Simulation summary

With PET-OMat-S (machine-learned potential), we obtain for monoclinic AlInN₇Sc₅ (Cm) (-2.4% (001) biaxial strain, out-of-plane dimension fixed) an energy relative to the unstrained cell of 20.93 meV/atom and a mean in-plane stress, positive in tension of -12.99 GPa. With DFT-r2SCAN, we obtain for rutile stannic oxide (P4₂/mnm) (initial structure: rutile) a shear modulus (Hill average) of 98.18 GPa, a Young's modulus (Hill average) of 254.4 GPa, an elastic constant C11 of 253.9 GPa, an elastic constant C12 of 174.7 GPa, an elastic constant C13 of 151.9 GPa and an elastic constant C33 of 437.8 GPa. As measured, it has a shear modulus of 98 GPa (polycrystal, ultrasonic), a Young's modulus of 263 GPa (298 K), a C11 of 262 GPa (single crystal, ultrasonic pulse superposition), a C12 of 177.2 GPa (single crystal), a C13 of 155.5 GPa (single crystal) and a C33 of 449.6 GPa (cassiterite (rutile structure), 298 K). With DFT-r2SCAN, we obtain for tetragonal Mg₂Zn (I4/mmm) a density of states within about 0.2 eV of the Fermi level of 0.299 states/eV per atom and a mean Fermi velocity of 12.23 10⁵ m/s. Calculations on rhombohedral BeMgSe₂ (R3̄m) with DFT-PBEsol (remark: without LO-TO splitting) yield a highest zone-center phonon of 423 cm⁻¹. Calculations on trigonal CdCrSTe (P3m1) (under uniaxial strain of +1% in the [11̄00] direction) with DFT-PBEsol yield a volume of 21.1 Å³ per atom. With r2SCAN+rVV10, we obtain for trigonal ordered Cd₀.₅Zn₀.₅S₀.₇₅Se₀.₂₅ (P3m1) ((0001) biaxial strain, ε = +1.5%) a volume of 23.3 Å³ per atom. Calculations on monoclinic AlBN₄Y₂ (Cm) with rev-vdW-DF2 yield an electron effective mass of 0.35 electron masses. With DFT-r2SCAN, we obtain for Ge (germanium) a volume of 22.9 Å³ per atom. In experiments on Ge (Fd-3m), the volume is 22.64 Å³/atom (298 K, diffraction). Calculations on hexagonal PtS₂ (platinum(IV) sulfide) (P6₃/mmc) with DFT (LDA) yield a volume of 16.9 Å³ per atom. Experimentally, PtS2 (P-3m1) has a volume of 18.26 Å³/atom (diffraction). Calculations on hexagonal N₆Ta₅ (P6₃/mcm) (under uniaxial strain of -0.5% in the [112̄0] direction) with DFT-PBE yield an energy relative to the unstrained cell of 0.405 meV/atom and a uniaxial stress, positive in tension of -2.195 GPa. With PET-OMat-S+D3(BJ) (machine-learned potential), we obtain for hexagonal CuLiS (P6₃/mmc) ((0001) biaxial strain, ε = +3%) (remark: doubtful: it relaxed to a cell whose proportions differ from the given one's by over 8%) a volume of 13.9 Å³ per atom. Calculations on orthorhombic Hf₃Ni₂Si₃ (Cmcm) with DFT-r2SCAN yield a longest distance from Ni to its first shell of neighbours of 2.387 Å. Calculations on tetragonal CoIrRu (I4mm) with DFT-r2SCAN (remark: doubtful: it includes the strain energy of another functional's geometry) yield a formation energy of 0.11 eV per atom. With DFT-PBE, we obtain for SrFeCO2 (P4/mmm) (+2.4% biaxial strain in the (100) plane) a density of states within about 0.2 eV of the Fermi level of 0.413 states/eV per atom, a spin polarisation near the Fermi level of -10.97 % and a largest spin moment on one atom of 2.177 μB. Calculations on GeSiN2O (Cc) with DFT-PBEsol yield a lowest optical phonon at the zone centre (negative if imaginary) of 163.9 cm⁻¹, a mean electronic relative permittivity of 3.712 and a long-wavelength refractive index (mean over directions) of 1.927. Calculations on trigonal Cu₃GaIn₂O₆ (P3̄m1) with DFT-PBEsol yield a density of 6.349 g/cm³, a mean distance to the nearest neighbour of 1.905 Å, a lattice constant a of 3.196 Å, a lattice constant c of 17.33 Å and a mean distance from the Ga site to its 6 nearest neighbours of 2.067 Å.